Pb4Zr2Sb2O13 in Imm2 by r2SCAN -> calculated band gap 1.9 eV
Pb3SiS in P3m1, at 2 GPa by HSEsol -> calculated band gap 0.0 eV
NbCrAlC in P63mc by r2SCAN -> calculated band gap 0.0 eV
HfMoS4 in Pm, +1% biaxial strain in the (001) plane by PBE+D3(BJ) -> calculated band gap 0.0 eV
Mg2Zn3S4Se in R3m by HSE06 -> calculated band gap 2.9 eV
SrTi2SnO6 in P4/mmm by HSE06 -> calculated band gap 2.5 eV
HfSSe in P-3m1, pressurized to 2 GPa by rev-vdW-DF2 (remark: doubtful: the gap is so narrow that the bands may be crossed or inverted) -> calculated band gap 0.1 eV
TlInS2 in R-3m by r2SCAN -> calculated band gap 1.0 eV [measured: TlInS2 (layered, C2/c): band gap 2.28 eV (fundamental absorption edge)]
clinopyroxene CaFeSi2O6, magnetic ordering: ferromagnetic by PBEsol -> calculated band gap 0.2 eV
cubic CdF2, uniaxially strained by -4.5% along [110], zero transverse strain by vdW-DF-C09 -> calculated band gap 3.0 eV [measured: unstrained CdF2 (Fm-3m): band gap 8.0 eV (approximate)]
LaAlTa2O8 in C2 by HSE06@PBE -> calculated band gap 5.2 eV
M-YTaO4 in C2/c by PBEsol -> calculated band gap 4.0 eV [measured: band gap 5.0 eV (transmittance)]